DFT results

GW (G₀W₀@PBE) gives GeSi3C4 (P3m1) a calculated energy gap of 2.73 eV.
DFT-PBEsol gives CsCl-type cobalt aluminide a lattice constant a of 2.823 angstrom, a ρ of 6.344 g/cm³ and an average nearest-neighbor distance of 2.444 angstrom. Measurements on CoAl (Pm-3m) find a = 2.864 Å (β, CsCl type) and a density of 6.14 g/cm³ (B2, from lattice parameters).
PW91 gives Al₄Se₃ (R3̄m, #166) a density of electronic states g(E) within roughly 0.2 eV on either side of the Fermi level of 0.359 states/eV per atom.
DFT-PBEsol gives 33R-SiC (R3m) (+3% uniaxial strain along [11-20], other dimensions held) a calculated energy gap of 1.60 eV. Measurements on unstrained SiC (33R, R3m) find a band gap of 3.0 eV.
PET-MAD-S 1.6 (machine-learned potential) predicts that C₄Hf₃PY₂ (R3m, #160) has an elastic stiffness c44 of 124.7 GPa.
DFT (LDA) predicts that MgZn (P6₃/mmc, #194) (biaxially strained by +2% in the (0001) plane) has a density of electronic states g(E) within roughly 0.4 eV on either side of the Fermi level of 0.304 states/eV per atom.
PET-MAD-S 1.6 (machine-learned potential) gives cubic PbZrO3 (Pm-3m) a volume per atom of 14.4 Å^3/atom. When PbZrO3 (Pbam) is measured, the volume is 14.25 Å³/atom (300 K, diffraction).
DFT-PBE gives Ruddlesden-Popper Mo₂O₇Sr₃ (biaxially strained by +1% in the (001) plane) a calculated energy gap of 0.00 eV.